First-principles data

formula	symmetry	case	functional	remark	result	measured
RhIn₃	P4₂/mnm, #136	+0.75% biaxial strain in the (110) plane	r2SCAN	-	density of states within about 0.4 eV of the Fermi level 0.322 states/eV per atom; energy relative to the unstrained cell 1.192 meV/atom; mean in-plane stress, positive in tension 1.156 GPa	-
MoReS₄	P-6m2, #187	-	r2SCAN+rVV10	-	net moment 0.14 μB/atom	-
MgS₂O₇	P-1, #2	-	DD-r2SCANH	-	computed smallest direct gap 10.78 eV	-
C2N4O4Se3	C2/c	on the lattice of C2N4O4S3	r2SCAN+D3(BJ)	-	mean distance to the nearest neighbour 1.442 Å; mean distance from the Se site to its 2 nearest neighbours 1.778 Å	-
V₃Co₇	C2/m, #12	+1% biaxial strain in the (100) plane	PBEsol	-	volume 10.7 Å³/atom	-
CTe₂	Pnma, #62	-	rVV10	-	energy of formation 1.08 eV/atom	-
ordered Ti₁.₅Hf₁.₅V	Immm, #71	-	MACE-MPA-0 (machine-learned potential)	-	volume 18.1 Å³/atom	-
C4H10Cl2N10Zn	C2/c	at 12 GPa	HSE06	doubtful	hole mass (harmonic mean over directions) 2.710 m_e	-
LiMgPdSn-type CrFeCoGe	-	-	WC	-	density of states within about 0.2 eV of the Fermi level 0.733 states/eV per atom; mean Fermi velocity 1.416 10⁵ m/s; spin polarisation near the Fermi level 97.99 %; largest spin moment on one atom 1.653 μB	-
Ta	Fm-3m, #225	-	PBEsol	-	volume 18.2 Å³/atom	Ta (P-421m): volume = 18.44 Å³/atom (295 K, diffraction)
CdS	R3m	-	Stillinger-Weber (force field)	-	shear modulus (Hill average) 41.70 GPa; Young's modulus (Hill average) 101.9 GPa; elastic constant C11 118.8 GPa; elastic constant C12 34.35 GPa; elastic constant C13 30.00 GPa; elastic constant C33 123.2 GPa	CdS (P63mc): Young's modulus = 45 GPa; CdS (hexagonal, P63mc): shear modulus = 15 GPa (293 K, polycrystal average from single-crystal data)
δ-MoN	P63mc	at 15 GPa	r2SCAN	-	density of states within about 0.4 eV of the Fermi level 0.359 states/eV per atom	-
VNi5	Cmmm	-3% uniaxial strain along [001]	r2SCAN	-	longest distance from Ni to its first shell of neighbours 2.543 Å; mean transverse strain 1.194 %	-
AsP₃	R3m, #160	-2.25% biaxial strain in the (0001) plane	LDA	-	reflectance at 589 nm 34.99 %; refractive index at 589 nm 3.828; extinction coefficient at 589 nm 0.492; refractive index at 193 nm 1.889; extinction coefficient at 193 nm 2.282	-
RuCu3Ti5	I-4m2	-	PBEsol	-	volume 16.3 Å³/atom	-
V₅CrRu₄	P4/mmm, #123	-	PBEsol	-	elastic constant C33 403.3 GPa; elastic constant C44 100.4 GPa; Poisson's ratio (Hill average) 0.333; longitudinal speed of sound in a polycrystal 6.656 km/s; transverse speed of sound in a polycrystal 3.333 km/s; elastic Debye temperature 475.1 K	-
Ni₆AgAuZn₄	I4/mmm, #139	-	PET-OMat-S (machine-learned potential)	without LO-TO splitting	top optical phonon 254 cm-1	-
Ti₂MnIr₂CoAl₂	P-4m2, #115	-	r2SCAN	doubtful	net moment 0.00 μB/atom	-
Ti2SiAsTe2	P-4m2	-	LDA	-	density of states within about 0.2 eV of the Fermi level 0.368 states/eV per atom	-
TaWMo₂S₈	Cm, #8	-2.4% biaxial strain in the (100) plane	GFN1-xTB (tight binding)	-	volume 16.4 Å³/atom	-
NbVS₄	C2/m, #12	-	r2SCAN+D3(BJ)	-	energy of formation -1.20 eV/atom	-
Ag₂SbAsSe₄	Imma, #74	-	HSE06	doubtful: it includes the strain energy of another functional's geometry	energy of formation -0.12 eV/atom	-
Li2BaAsP	I4mm	-	r2SCAN	-	volume 21.0 Å³/atom	-
Sc₃CoPt₂	P4/mmm, #123	at 12 GPa	PBEsol	doubtful	net moment 0.04 μB/atom	-